Calculated properties

crystal & space group & system & experiment & method & calculated minimum direct band gap [eV] \\
\hline
InGaAlAs3 & P3m1 & (11-20) surface, 8.2 Å film & - & MS2 & 1.596 \\
Cd2 Hg1 Se1 Te2 (11-20) & P3m1, No. 156 & 9.0-Å-thick slab & - & HSEsol & 1.749 \\
CdI2-type HfS2 & - & two-dimensional crystal, 3L & - & LDA & 1.816 \\
θ-Al2O3 (001) & C2/m, No. 12 & 22.0-Å-thick slab & bulk Al2O3 (α, R-3c): band gap 8.8 eV (300 K) & HSE06@PBE & 4.624 \\
Ag3AuS2 & R32 & (0001) surface, 11.0 Å film & - & HSE06@PBE & 1.792 \\
Ge2SSe & Pmc21 & sheet, 2 layers & bulk Ge2SSe (alloy, Pnma): smallest direct gap 1.38 eV (polarised absorption and photoreflectance) & rev-vdW-DF2 & 1.258 \\
Ga1 S1 & R-3m, No. 166 & two-dimensional crystal, 2L & Ga1 S1 (3-layer polytype, R-3m): band gap 2.55 eV (film, room-temperature photoluminescence) & LDA & 1.995 \\
S3 Sb4 Te3 & Cm, No. 8 & two-dimensional crystal, 2L & - & r2SCAN & 0.438 \\
Ga2AlP3 & P3m1 & - & - & PW91 & 2.099 \\
α-GeSe & Pnma & sheet, 1 layer & GeSe (Pnma): smallest direct gap 1.52 eV (nanostructure, 4 layers, diffuse reflectance) & rev-vdW-DF2 & 1.128 \\
brookite TiO2 (010) & - & 4.6-Å-thick slab & bulk TiO2 (brookite, Pbca): band gap 3.0 eV & HSE06 & 5.112 \\
delafossite CuInO2 & R-3m, No. 166 & - & - & SCAN & 1.164 \\